Simulation summary

Task: estimate the PBE result for tetragonal NbRu (at 10 GPa).
Answer: mean Fermi velocity 4.854 10⁵ m/s

Q: What does PBE give for orthorhombic Ni3Pd (Cmmm, No. 65) (at 4 GPa)?
A: The mean Fermi velocity is 2.890 10⁵ m/s, the spin polarisation near the Fermi level is -65.79 % and the largest spin moment on one atom is 0.676 μB.

Task: estimate the LDA result for B2 AlCo (Pm-3m, No. 221) (remark: doubtful).
Answer: mean Fermi velocity 3.056 10⁵ m/s

Q: What does LDA give for hexagonal TbCdAs (P-6m2, No. 187)?
A: The mean Fermi velocity is 1.054 10⁵ m/s, the spin polarisation near the Fermi level is -76.55 % and the largest spin moment on one atom is 6.298 μB.

Q: What does PW91+SOC give for CuSiSb2 (P4/mmm) (at 4 GPa) (remark: doubtful)?
A: The mean Fermi velocity is 9.623 10⁵ m/s.

Experiment gives unstrained TbN (Fm-3m) an ordered moment of 7 μB (powder, for Tb, neutron diffraction).
Task: estimate the WC result for NaCl-type TbN (+1.6% [111] uniaxial strain).
Answer: mean Fermi velocity 1.653 10⁵ m/s and largest spin moment on one atom 6.255 μB

Q: What does LDA give for trigonal ordered Ta0.5Nb0.5P (P3m1, No. 156)?
A: The mean Fermi velocity is 2.031 10⁵ m/s.

Task: estimate the PBEsol result for NiAg3 (Pm-3m).
Answer: mean Fermi velocity 4.942 10⁵ m/s

Q: What does LDA give for NiAl2 (P-3m1) (+1.5% biaxial strain in the (0001) plane) (remark: doubtful)?
A: The mean Fermi velocity is 5.784 10⁵ m/s.

Q: What does r2SCAN+SOC give for L12 LaPb3 (Pm-3m) (-1% biaxial strain in the (001) plane) (remark: doubtful)?
A: The mean Fermi velocity is 4.330 10⁵ m/s.

Q: What does revTPSS give for dhcp Mg (remark: doubtful)?
A: The mean Fermi velocity is 8.637 10⁵ m/s.

Q: What does r2SCAN give for ZrOs (Pm-3m) (remark: doubtful)?
A: The mean Fermi velocity is 7.335 10⁵ m/s.